Calculated properties

crystal	space group	case	functional	remark	result	lab value
Fe6 Pd5 Pt1	P4/mmm	-	EAM (force field)	without LO-TO splitting	top optical phonon 242 cm⁻¹	-
CuInO2	P4mm	-	HSE03	-	calculated band gap 0.00 eV	-
Al1 Ga2 N3	Cmc2_1	-	HSE06@PBE	-	calculated smallest direct gap 4.013 eV	Al1 Ga2 N3 (alloy, P63mc): band gap = 4.09 eV (film, photoluminescence peak)
β-SnF2	-	-	HSEsol	-	calculated band gap 4.26 eV	-
Ni1 O1	-	2D sheet	GGA-PBE	-	density of states within about 0.4 eV of the Fermi level 0.860 states/eV per atom; spin polarisation near the Fermi level -45.36 %; largest spin moment on one atom 0.900 μB	-
Ga5 In1 N6	Cm	-	GGA-PBEsol	-	volume 12.0 Å³ per atom	-
Al1 B7 N8	Cm	-	HSE06@PBE	-	calculated smallest direct gap 3.530 eV	-
Ir	-	-	BLYP	-	calculated band gap 0.00 eV	band gap = 0 eV (a metal, no gap)